NaYTe4O10 (P42/nbc): calculated and measured properties

Lattice constant c: calculated: MS2 13.32 Å; PBE0 13.41 Å; B3LYP 13.71 Å; r2SCAN+rVV10 13.35 Å; r2SCAN+D3 13.37 Å; BLYP 13.95 Å; PBEsol 13.38 Å; r2SCAN+D4 13.38 Å; HSE06 13.36 Å; LDA 13.23 Å; PBE 13.61 Å; r2SCAN 13.38 Å; rev-vdW-DF2 13.49 Å; rVV10 13.71 Å | lab: 13.485 Å (298 K, diffraction)
Lattice constant a: calculated: r2SCANh 8.969 Å; LDA 8.782 Å; r2SCAN+D4 8.934 Å; HSE06 8.979 Å; rVV10 8.989 Å; PBEsol 8.947 Å; SCAN 8.959 Å; revPBE 9.269 Å; PBE+D3 8.96 Å; PBE 9.121 Å; r2SCAN 8.987 Å; BEEF-vdW 9.11 Å; LAK 9 Å; PBE0 9.028 Å | lab: 8.934 Å (298 K, diffraction)
Volume: calculated: vdW-DF2 18.27 Å³/atom; HSE06 16.83 Å³/atom; LDA 15.94 Å³/atom; r2SCAN 16.95 Å³/atom; PBE 17.71 Å³/atom; r2SCAN+D3 16.63 Å³/atom; PBE+D3 16.95 Å³/atom; PBE0 17.07 Å³/atom; vdW-DF3-opt2 16.77 Å³/atom; revTPSS 17.08 Å³/atom; r2SCAN0 16.64 Å³/atom; optB86b-vdW 16.83 Å³/atom; LAK 17.28 Å³/atom; PBEsol 16.74 Å³/atom | lab: 16.82 Å³/atom (298 K, diffraction)